Calculated properties

Ti₃Co₂Li₃ [P6̄2m]
functional: r2SCAN
length of lattice vector c: 2.863 Å
density: 4.021 g/cm^3
mean nearest-neighbor separation: 2.498 Å
avg. distance from Ti to its 12 NNs: 2.760 Å

SrMnZrN₃, (110)-cut slab, film thickness ~9 Å, plane indexed on the ordered lattice, Pb replacing the outermost Sr atoms
functional: HISS
magnetic moment: 0.44 μ_B/atom

TaRhP [Pnma]
functional: HSE06
calculated bandgap energy: 0.00 eV
experiment: band gap = 0 eV (C37 (Co2Si type), a metal, no gap)

Ru₂Al₃ [I4/mmm], substitutional W impurity at the Ru site, 1 out of 10
functional: HSE06
near-Fermi-level density of states (DOS, window half-width ≈ 0.4 eV): 0.204 states/eV per atom

Co3NiSiGe [Pmn21]
functional: LDA
near-Fermi-level density of states (DOS, window half-width ≈ 0.4 eV): 0.971 states/eV per atom
degree of spin polarisation around EF: -14.83 %
largest local magnetic moment (spin contribution): 0.398 Bohr magnetons

rock-salt PbS
functional: HSE06
calculated largest energy gap near the Fermi level: 0.753 eV
calculated electronic gap between occupied and empty levels: 0.753 eV
experiment: band gap = 0.41 eV (powder, diffuse reflectance)

Nb₂F₅ [Im3̄m], neutral F vacancy (site 1 of 2), periodic cell with 42 atoms
functional: r2SCAN
average nearest-neighbor outward relaxation at the defect site: 0.075 Å
largest displacement of a host atom: 0.075 Å

MgNi₆Ga₈ [R3̄], (101̄1)-oriented surface, film thickness 11.2 Å
functional: r²SCAN+rVV10
E_vac − EF: 4.63 eV